Mg2O3Zn (10-10) (P-3m1), film thickness 7.8 Å; GGA-PBEsol (remark: doubtful: the gap is so narrow that the bands may be crossed or inverted); calculated energy gap: 0.11 eV
ordered MgS0.5Se0.5 (11-20) (R-3m), film thickness 7.5 Å; HSE06@PBE; calculated energy gap: 2.48 eV
Al2Ge2O7 (001) (C2/c), film thickness 9.1 Å; PBE0@PBE; calculated energy gap: 6.14 eV
Ge2TeSe (Pmc21), sheet, 2 layers; PBE0@PBE (remark: doubtful: the cells may differ in a second way, such as a distortion that only some of them made, so their differences needn't come from the stated change); calculated energy gap: 1.52 eV
ε-InSe (P-6m2), sheet, 3 layers; HSE06@PBE; calculated energy gap: 1.31 eV [expt.: InSe (P-6m2): optical gap 1.9 eV (film, 2 layers, 300 K, photoluminescence)]
Cd3O8Sn2Zn (Pm); GGA-PBE; calculated energy gap: 0.57 eV
hexagonal diamond Si (11-20), H-capped slab of thickness 3.8 Å; PBE0@PBE; calculated energy gap: 4.54 eV [expt.: bulk Si (4-layer polytype, P63/mmc): band gap 1.2 eV (optical transmission)]
PtSTe, nanosheet; HSE06@PBE; calculated energy gap: 1.43 eV